Calculated properties

Task: estimate the r²SCAN result for CaMgCu2 in Pnma, #62.
Answer: cell volume per atom 19.2 Å3/atom

Q: What does r2SCAN+rVV10 give for Ti3VS8 in R-3m?
A: The cell volume per atom is 19.4 Å3/atom.

Task: estimate the r2SCAN+U result for SrMg14NiO16 in P4/mmm, #123.
Answer: cell volume per atom 9.9 Å3/atom

Q: What does r²SCAN give for CsU2O4F5 in Cmcm?
A: The cell volume per atom is 19.1 Å3/atom.
In experiments on it, the volume is 18.56 Å³/atom (293 K, diffraction).

Task: estimate the r²SCAN result for Rh4SiAs3 in Pm.
Answer: cell volume per atom 15.1 Å3/atom

Q: What does r2SCAN+U give for Tl2W3MoO12 in C2/m, #12?
A: The cell volume per atom is 15.3 Å3/atom.

Task: estimate the r²SCAN result for Sr2EuBiO6 in R-3.
Answer: cell volume per atom 15.3 Å3/atom

Q: What does r²SCAN give for SrRh2Ga2 in Fddd, #70?
A: The cell volume per atom is 20.4 Å3/atom.